Simulation summary

## Ba3SrAsSe2I (Pm)
HSE results
calculated band gap: 1.06 eV

## ordered V$_3$Mo$_{0.5}$W$_{1.5}$ (Amm2, no. 38)
HSEsol results
calculated band gap: 0.00 eV

## ordered BaGa$_{0.5}$Al$_{0.5}$ (R3m, no. 160)
vdW-DF3-opt2 results
E$_{form}$: -0.32 eV atom⁻¹

## AuZrGe$_2$ (P4/mmm, no. 123)
optB88-vdW results
remark: doubtful
average Fermi velocity: 5.889 10⁵ m/s

## ScSe (P-6m2, no. 187)
MS-PBEl results
volume per atom: 21.0 Å³/atom
measured: ScSe (Fm-3m): volume = 20.09 Å³/atom (diffraction)

## OsNbP (F-43m, no. 216)
GGA-PBEsol results
VRH shear modulus G: 74.98 GPa
Hill-averaged Young's modulus: 202.6 GPa
elastic constant C$_{11}$: 301.8 GPa
elastic constant C$_{12}$: 189.7 GPa
elastic constant C$_{44}$: 91.09 GPa
ν (Hill average): 0.351

## LiTiIrSn (F-43m), on the lattice of LiHfIrSn
r²SCAN results
static ε$_r$: 36.3

## Mg$_6$TeS$_5$ (Cm, no. 8)
r²SCAN+D3(BJ) results
maximum phonon frequency at Γ (simulation cell): 404.9 cm⁻¹
alloy formation enthalpy from the R-3m parent compounds MgTe and MgS: 10.96 meV atom⁻¹

## CrTi$_7$ (Cmmm, no. 65)
GGA-PBEsol results
density of states within about 0.2 eV of the Fermi energy: 1.423 states/eV per atom
VRH shear modulus G: 40.27 GPa
Hill-averaged Young's modulus: 108.8 GPa
ν (Hill average): 0.351
polycrystalline longitudinal sound velocity: 5.889 km s⁻¹
polycrystalline transverse sound velocity: 2.821 km s⁻¹

## Ni$_2$Nb (I4/mmm, no. 139)
BLYP results
volume per atom: 13.8 Å³/atom

## MgBaBO$_3$F (P-6, no. 174)
r²SCAN+D3(BJ)-ATM results
remark: without LO-TO splitting
highest Γ-point phonon frequency: 1249 cm⁻¹

## CaVZnF6 (P312), on the lattice of SrVZnF6
ωB97X results
calculated band gap: 7.69 eV